Q: What does GGA-PBEsol give for Ag2AlGaTe4 in I-4, No. 82?
A: The Hill-averaged shear modulus G_H is 15.68 GPa, the VRH Young's modulus is 42.75 GPa, the elastic modulus C11 is 67.91 GPa, the elastic modulus C12 is 47.44 GPa and the elastic modulus C13 is 44.72 GPa.

Q: What does PET-OMat-S (machine-learned potential) give for Fe2N3 in P-3m1, No. 164?
A: The Hill-averaged shear modulus G_H is 100.9 GPa, the VRH Young's modulus is 271.5 GPa, the elastic modulus C11 is 391.7 GPa, the elastic modulus C12 is 223.2 GPa, the elastic modulus C13 is 203.2 GPa and the elastic modulus C33 is 633.6 GPa.

Task: estimate the MACE-MPA-0 (machine-learned potential) result for ordered Cd0.5Hg0.5Te in P4/mmm, No. 123.
Answer: Hill-averaged shear modulus G_H 15.90 GPa, VRH Young's modulus 42.41 GPa, elastic modulus C11 63.16 GPa, elastic modulus C12 35.91 GPa, elastic modulus C13 28.85 GPa and elastic modulus C33 68.75 GPa

Measurements on ZrO2 (P21/c) find a shear modulus of 97 GPa (monoclinic, polycrystal, extrapolated to zero porosity), a Young's modulus of 244 GPa (monoclinic, polycrystal, extrapolated to zero porosity) and a Poisson's ratio of 0.3 (monoclinic, ceramic). Measurements on ZrO2 (phase not stated) find a longitudinal speed of sound of 7020 m/s (ceramic, sample density 5.70 g/cm3) and a transverse speed of sound of 3660 m/s (ceramic, sample density 5.70 g/cm3).
Q: What does GGA-PBE give for monoclinic zirconium dioxide?
A: The Hill-averaged shear modulus G_H is 86.10 GPa, the VRH Young's modulus is 224.2 GPa, the ν_VRH is 0.302, the polycrystalline longitudinal sound velocity is 7.309 km/s and the isotropic aggregate V_S is 3.895 km/s.

Task: estimate the EAM (force field) result for PtCo2Pd5 in Pm, No. 6.
Answer: Hill-averaged shear modulus G_H 63.44 GPa and VRH Young's modulus 172.7 GPa

Q: What does GGA-PBEsol give for InAlPSb in P3m1, No. 156 (on the lattice of InAlAsSb)?
A: The Hill-averaged shear modulus G_H is 28.03 GPa, the VRH Young's modulus is 69.78 GPa, the elastic modulus C11 is 85.88 GPa, the elastic modulus C12 is 29.20 GPa, the elastic modulus C13 is 19.18 GPa and the elastic modulus C33 is 103.7 GPa.

Q: What does SevenNet-0 (machine-learned potential) give for CsRbPdIBr5 in Imm2, No. 44?
A: The Hill-averaged shear modulus G_H is 2.53 GPa, the VRH Young's modulus is 6.97 GPa, the ν_VRH is 0.376, the polycrystalline longitudinal sound velocity is 1.732 km/s, the isotropic aggregate V_S is 0.771 km/s and the Debye characteristic temperature from elastic data is 77.83 K.

Task: estimate the PET-OMAD-S (machine-learned potential) result for Ti2MoCN2 in Imm2.
Answer: Hill-averaged shear modulus G_H 153.7 GPa, VRH Young's modulus 387.3 GPa, ν_VRH 0.260, polycrystalline longitudinal sound velocity 8.448 km/s, isotropic aggregate V_S 4.809 km/s and Debye characteristic temperature from elastic data 747.5 K

Q: What does Stillinger-Weber (force field) give for ordered Zn0.5Hg0.5Se in P-4m2, No. 115?
A: The Hill-averaged shear modulus G_H is 22.05 GPa, the VRH Young's modulus is 58.72 GPa, the elastic modulus C11 is 97.60 GPa, the elastic modulus C12 is 35.96 GPa, the elastic modulus C13 is 44.12 GPa and the elastic modulus C33 is 79.34 GPa.

Q: What does MACE-MPA-0 (machine-learned potential) give for Ti7CoSi8 in Pm, No. 6?
A: The Hill-averaged shear modulus G_H is 77.68 GPa, the VRH Young's modulus is 198.3 GPa, the ν_VRH is 0.276, the polycrystalline longitudinal sound velocity is 7.479 km/s, the isotropic aggregate V_S is 4.160 km/s and the Debye characteristic temperature from elastic data is 568.2 K.

Task: estimate the PET-MAD-S 1.6 (machine-learned potential) result for Y2PF3 in Cmmm, No. 65.
Answer: Hill-averaged shear modulus G_H 27.05 GPa, VRH Young's modulus 71.09 GPa, ν_VRH 0.314, polycrystalline longitudinal sound velocity 5.707 km/s, isotropic aggregate V_S 2.972 km/s and Debye characteristic temperature from elastic data 343.1 K

Experiment gives CoTi (Pm-3m) a shear modulus of 54 GPa, a Young's modulus of 143 GPa, a C11 of 203 GPa (rectangular parallelepiped resonance), a C12 of 129 GPa (rectangular parallelepiped resonance) and a C44 of 68 GPa (rectangular parallelepiped resonance).
Q: What does EAM (force field) give for CoTi in Pm-3m, No. 221?
A: The Hill-averaged shear modulus G_H is 29.99 GPa, the VRH Young's modulus is 83.50 GPa, the elastic modulus C11 is 132.6 GPa, the elastic modulus C12 is 127.3 GPa, the elastic modulus C44 is 87.65 GPa and the ν_VRH is 0.392.

In experiments on TiAl (γ, P4/mmm), the shear modulus is 75.7 GPa (298 K) and the Young's modulus is 175 GPa.
Q: What does SevenNet-0 (machine-learned potential) give for γ-TiAl in P4/mmm?
A: The Hill-averaged shear modulus G_H is 24.63 GPa, the VRH Young's modulus is 68.84 GPa, the elastic modulus C11 is 134.4 GPa, the elastic modulus C12 is 93.60 GPa, the elastic modulus C13 is 101.5 GPa and the elastic modulus C33 is 152.8 GPa.

Task: estimate the SevenNet-l3i5 (machine-learned potential) result for Ca2TiMnO6 in P4/mmm (remark: not the ground state).
Answer: Hill-averaged shear modulus G_H 89.40 GPa, VRH Young's modulus 224.8 GPa, elastic modulus C11 277.4 GPa, elastic modulus C12 81.93 GPa, elastic modulus C13 94.66 GPa and elastic modulus C33 291.0 GPa

Task: estimate the SevenNet-l3i5 (machine-learned potential) result for Bi2TiAlO6 in P4/mmm, No. 123.
Answer: Hill-averaged shear modulus G_H 61.50 GPa, VRH Young's modulus 165.8 GPa, elastic modulus C11 278.2 GPa, elastic modulus C12 134.3 GPa, elastic modulus C13 135.2 GPa and elastic modulus C33 272.2 GPa

Task: estimate the SevenNet-l3i5 (machine-learned potential) result for Sn2GeSiO8 in Cmm2, No. 35.
Answer: Hill-averaged shear modulus G_H 112.8 GPa, VRH Young's modulus 284.4 GPa, ν_VRH 0.261, polycrystalline longitudinal sound velocity 7.588 km/s, isotropic aggregate V_S 4.315 km/s and Debye characteristic temperature from elastic data 649.0 K

Task: estimate the PET-OMat-S (machine-learned potential) result for TaNbTiSi6 in P2, No. 3.
Answer: Hill-averaged shear modulus G_H 120.1 GPa and VRH Young's modulus 289.7 GPa

Q: What does PET-OMAD-S (machine-learned potential) give for BaTaTe3 in P63/mmc?
A: The Hill-averaged shear modulus G_H is 14.09 GPa, the VRH Young's modulus is 38.15 GPa, the elastic modulus C11 is 66.11 GPa, the elastic modulus C12 is 35.96 GPa, the elastic modulus C13 is 22.98 GPa and the elastic modulus C33 is 95.63 GPa.

Task: estimate the MACE-MPA-0 (machine-learned potential) result for Pb3SSeTe in P3m1, No. 156.
Answer: Hill-averaged shear modulus G_H 21.55 GPa, VRH Young's modulus 55.34 GPa, elastic modulus C11 69.89 GPa, elastic modulus C12 25.11 GPa, elastic modulus C13 33.37 GPa and elastic modulus C33 60.72 GPa

Task: estimate the MACE-MPA-0 (machine-learned potential) result for ZrTaAlC in P-6m2.
Answer: Hill-averaged shear modulus G_H 88.98 GPa, VRH Young's modulus 223.2 GPa, Γ-point frequency of the computational cell's topmost phonon branch 509.5 1/cm, energy difference ΔE with respect to the P-3m1 ordered configuration -21.39 meV atom⁻¹, ν_VRH 0.254 and polycrystalline longitudinal sound velocity 5.723 km/s

Q: What does PET-OMat-S (machine-learned potential) give for Au4N3Cl3 in C2, No. 5?
A: The Hill-averaged shear modulus G_H is 20.52 GPa and the VRH Young's modulus is 52.73 GPa.

Q: What does MACE-MPA-0 (machine-learned potential) give for Hf2RuVO8 in Cmm2, No. 35?
A: The Hill-averaged shear modulus G_H is 78.64 GPa, the VRH Young's modulus is 208.4 GPa, the ν_VRH is 0.325, the polycrystalline longitudinal sound velocity is 6.357 km/s, the isotropic aggregate V_S is 3.239 km/s and the Debye characteristic temperature from elastic data is 475.2 K.

Task: estimate the MACE-MPA-0 (machine-learned potential) result for LiLaP2O7 in I-4m2, No. 119.
Answer: Hill-averaged shear modulus G_H 76.37 GPa, VRH Young's modulus 191.3 GPa, elastic modulus C11 290.2 GPa, elastic modulus C12 136.3 GPa, elastic modulus C13 80.56 GPa and elastic modulus C33 123.7 GPa

Q: What does EAM (force field) give for Fe2Co3Pd3 in Pmmm, No. 47?
A: The Hill-averaged shear modulus G_H is 56.40 GPa and the VRH Young's modulus is 152.9 GPa.

Task: estimate the PET-OMat-S (machine-learned potential) result for ordered Hf0.5Ti0.5B in Pmc2_1, No. 26.
Answer: Hill-averaged shear modulus G_H 159.2 GPa and VRH Young's modulus 374.3 GPa

Q: What does PET-OMat-S (machine-learned potential) give for PtPdSi in I-4m2 (remark: doubtful)?
A: The Hill-averaged shear modulus G_H is 34.53 GPa, the VRH Young's modulus is 97.11 GPa, the elastic modulus C11 is 224.3 GPa, the elastic modulus C12 is 136.2 GPa, the elastic modulus C13 is 155.7 GPa and the elastic modulus C33 is 208.1 GPa.

Q: What does MACE-MPA-0 (machine-learned potential) give for Fe6ZnGa in P2/m, No. 10?
A: The Hill-averaged shear modulus G_H is 61.27 GPa, the VRH Young's modulus is 162.2 GPa, the ν_VRH is 0.324, the polycrystalline longitudinal sound velocity is 5.479 km/s, the isotropic aggregate V_S is 2.796 km/s and the Debye characteristic temperature from elastic data is 402.4 K.

Q: What does SevenNet-0 (machine-learned potential) give for Ti3MoCo2 in Fmm2, No. 42?
A: The Hill-averaged shear modulus G_H is 26.97 GPa and the VRH Young's modulus is 76.68 GPa.

Task: estimate the EAM (force field) result for Zr3Ta2 in P3m1 (remark: doubtful: it relaxed to a cell whose proportions differ from the given one's by over 8%).
Answer: Hill-averaged shear modulus G_H 26.03 GPa, VRH Young's modulus 72.30 GPa, elastic modulus C11 141.3 GPa, elastic modulus C12 106.3 GPa, elastic modulus C13 73.19 GPa and elastic modulus C33 185.8 GPa

Experiment gives SiO2 (P3221) a shear modulus of 44.3 GPa (295 K, Voigt-Reuss-Hill average of measured elastic constants), a Young's modulus of 76 GPa (quartz, single crystal, whisker, tensile along whisker axis), a C11 of 86.7 GPa (α quartz, single crystal, constant electric field), a C12 of 6.99 GPa (alpha quartz, single crystal), a C13 of 11.93 GPa (α-quartz) and a C33 of 106.1 GPa (α (trigonal), single crystal, 298 K).
Task: estimate the non-SCC DFTB (tight binding) result for alpha-quartz silicon dioxide in P3_221, No. 154.
Answer: Hill-averaged shear modulus G_H 34.99 GPa, VRH Young's modulus 71.22 GPa, elastic modulus C11 73.55 GPa, elastic modulus C12 2.02 GPa, elastic modulus C13 0.59 GPa and elastic modulus C33 68.29 GPa

Q: What does PBEsol+D3 give for luzonite-type In0.25Ga0.75As?
A: The Hill-averaged shear modulus G_H is 37.36 GPa, the VRH Young's modulus is 95.15 GPa, the elastic modulus C11 is 104.0 GPa, the elastic modulus C12 is 53.03 GPa and the elastic modulus C44 is 48.24 GPa.

Task: estimate the GFN1-xTB (tight binding) result for Pb3HgSe4 in R-3m.
Answer: Hill-averaged shear modulus G_H 40.51 GPa, VRH Young's modulus 105.3 GPa, elastic modulus C11 134.4 GPa, elastic modulus C12 49.72 GPa, elastic modulus C13 75.03 GPa and elastic modulus C33 121.8 GPa